DFT results

| crystal | space group | functional | result | measured |
|---|---|---|---|---|
| CsCl-type ErMg | - | PBE | atomic volume 26.7 Å^3/atom | volume = 26.49 Å³/atom (diffraction) |
| Fr$_{3}$AuSn$_{4}$ | Pmmn | HSE06 | computed E$_{g}$^dir 1.23 eV | - |